DFT results

AuPd2InSn2 (space group P-3m1); HSE06; electronic density of states near the Fermi level (within about 0.2 eV) 0.337 states/eV per atom
(100)-oriented La4InTe3 surface (space group I4/mmm), 16.0 Å film; r2SCAN+SOC; electronic density of states near the Fermi level (within about 0.2 eV) 0.424 states/eV per atom
ordered W0.75Mo0.25 (space group P4/mmm), neutral molybdenum-on-tungsten antisite (next to 4 Mo and 4 W), 32-atom cell; r2SCAN; electronic density of states near the Fermi level (within about 0.4 eV) 0.462 states/eV per atom
half-Heusler TiPtGe, calcium-for-titanium substitution, 1 in 8; PBEsol; calculated largest gap near EF 0.708 eV; calculated E_LUMO − E_HOMO 0.000 eV
LiCuGa2Se4 (space group I-42m), Te substituting for Se, 5% Te; HSE06; unit-cell edge length a 5.568 angstrom; c-axis length 11.77 angstrom; average of the 4 shortest interatomic distances from the doping site 2.602 angstrom; per-atom volume change ΔV/V0 1.222 %
Cr4AgZnS8 (space group I-4m2), neutral zinc-on-chromium antisite, 28-atom cell; r2SCAN; electronic density of states near the Fermi level (within about 0.4 eV) 0.349 states/eV per atom; electron spin polarization in an energy window around EF 67.55 %; net spin magnetic moment per cell 18.11 μB; maximum atom-resolved spin moment 2.965 μB
WAl5 (space group P6322), As substituting for Al (site 2 of 3), 1 in 40; PBEsol (remark: doubtful); substitution energy E_sub 0.71 eV
(10-10)-oriented MoCr2 surface (space group P6_3/mmc), 8.2 Å film; r2SCAN; electronic density of states near the Fermi level (within about 0.2 eV) 1.146 states/eV per atom
NbRuCoAg (space group Pmmm); vdW-DF-cx (remark: doubtful: the average over energy may be far from the value at the Fermi level itself, and can even change the other way); electron spin polarization in an energy window around EF -40.98 %
(101)-oriented Ta3W4 surface (space group I4/mmm), 9.5 Å film; r2SCAN; electronic density of states near the Fermi level (within about 0.2 eV) 0.884 states/eV per atom
Cu2Sb-type MnAlGe (space group P4/nmm), Pb substituting for Ge, 1 in 8; LDA; electronic density of states near the Fermi level (within about 0.4 eV) 0.469 states/eV per atom; electron spin polarization in an energy window around EF 6.04 %; net spin magnetic moment per cell 18.21 μB; maximum atom-resolved spin moment 2.571 μB
AgCu4Zn5 (space group P4/mmm); PET-OMAD-S (machine-learned potential); V/N 12.9 Å³ per atom
Mg2ZnCd3SeSTe4 (space group Cm); r2SCAN; electron effective mass m* 0.14 m_e
strontium polonide (SrPo) (space group Fm-3m); r2SCAN; longitudinal acoustic velocity (polycrystalline average) 3.063 km s⁻¹; shear sound speed (polycrystalline) 1.796 km s⁻¹; Debye temperature from elastic wave velocities 172.8 K
MoIr2Co (space group I4/mmm); r2SCAN+rVV10; electronic density of states near the Fermi level (within about 0.4 eV) 0.632 states/eV per atom; electron spin polarization in an energy window around EF -14.17 %; maximum atom-resolved spin moment 1.787 μB
MgAg2SiSSe3 (space group Cm), bromine-for-selenium substitution (site 1 of 2), 1 in 12; r2SCAN; substitution energy E_sub 0.68 eV
(11-20)-oriented Sc4InBiN2 surface (space group P-6m2), 6.6 Å film; PBEsol; E_surf 1.37 J/m²
(100)-oriented CsRb2MgBr5 surface (space group Immm), 10.5 Å film; r2SCAN; E_surf 0.18 J/m²
In5S8 (space group I-4m2), cadmium-for-indium substitution (4-fold site), 1 in 10; r2SCAN; electronic density of states near the Fermi level (within about 0.4 eV) 0.818 states/eV per atom
FeCo2Pd2 (space group Cm); PBEsol+DMFT; largest lasting magnetic moment of any d shell in the paramagnetic regime 2.423 μB; largest unscreened (instantaneous) d-shell local moment 2.710 μB
(0001)-oriented Mg2Ga surface (space group P6_3/mmc), 7.2 Å film; MS2 (remark: doubtful); electronic density of states near the Fermi level (within about 0.2 eV) 0.462 states/eV per atom
HfS2Cl2 (space group C2/m); rev-vdW-DF2; formation enthalpy -1.56 eV per atom
CdHgZn2Te4 (space group Amm2), neutral Cd vacancy, 32-atom cell, from the pure elements; WC (remark: doubtful: it includes the strain energy of another functional's geometry); ΔEf 2.50 eV
double perovskite LiLa2SbO6; PBEsol; calculated VBM–CBM gap 4.12 eV
ordered Mg0.5Zn0.5La (space group Fm-3m); HSE06; electronic density of states near the Fermi level (within about 0.4 eV) 0.787 states/eV per atom
(100)-oriented ordered ZrIn0.5Al0.5 surface (space group I4/mmm), 6.5 Å film; r2SCAN; ⟨dNN⟩ 3.022 angstrom; film thickness (nucleus to nucleus) 4.638 angstrom; minimum interatomic distance 2.982 angstrom
GaNbO4 (space group Pnc2), (110) surface, 8.5 Å film; SevenNet-0 (machine-learned potential); E_surf 0.90 J/m²
MgLa2Al (space group P4/mmm), Zn substituting for Al, 1 in 8; MGGAC; electronic density of states near the Fermi level (within about 0.4 eV) 0.690 states/eV per atom
B2NP (space group P-4m2), (100) surface, 4.3 Å film; TPSS; calculated VBM–CBM gap 0.00 eV
CdZn4S3Te2 (space group Imm2), (010) surface, 6.1 Å film; PBEsol; IP 4.80 eV
Ga4NP2As (space group Pm), selenium-for-nitrogen substitution, 1 in 4; PBEsol; substitution energy E_sub -0.75 eV
LaVO4 (space group I41/a); revTPSS; calculated largest gap near EF 3.370 eV; calculated E_LUMO − E_HOMO 3.370 eV; vs measured: LaVO4 (monoclinic monazite, P21/c): band gap 3.5 eV (powder)